At the HSE06 level, ideal β-cristobalite BeF2 shows a theoretical band gap of 9.92 eV.
According to PBE, VMo4B15 [P-6m2] has a ΔHf of -0.35 eV/atom.
According to r²SCAN, CrVO4-type InO4P [Cmcm] has a volume per atom of 12.2 Å3/atom. As measured, it has a volume of 11.75 Å³/atom (diffraction).
According to DD-RSH-CAM with spin-orbit coupling, As2BaK2Sr [Pmn2_1] has a theoretical band gap of 2.11 eV.
According to r²SCAN, BeF6KSb [P2_1] has a density of 2.99 g/cm³ and a cohesive energy (E_coh) of 4.34 eV/atom.
According to PBE, AlCo4Sc3 [I4/mmm] has a density of 5.81 g/cm³, a ΔE vs. competing phases of 28 meV per atom, a cohesive energy (E_coh) of 4.89 eV/atom and a D(EF) of 0.36 per eV per atom.
According to r²SCAN, As6Ir7Sc4 [Im-3m] has a net spin moment of 0.00 μB/atom.
According to r²SCAN, Cr3LiMnS6 [C2] has a ΔHf of -1.14 eV/atom.
According to r²SCAN, MnTiO4 [I41/a] has a density of 4.71 g/cm³, a ΔE vs. competing phases of 24 meV per atom and a cohesive energy (E_coh) of 5.86 eV/atom.
According to r²SCAN, Fe2K4O3 [Ama2] has a volume per atom of 21.4 Å3/atom.
According to r²SCAN, BaCoFeGe2 [P4/nmm] has a theoretical band gap of 0.00 eV.
At the r2SCAN+rVV10 level, Bi2O3 [P-42_1c] shows a volume per atom of 16.7 Å3/atom. Experiment gives Bi2O3 (P-421c) a volume of 16.88 Å³/atom (diffraction).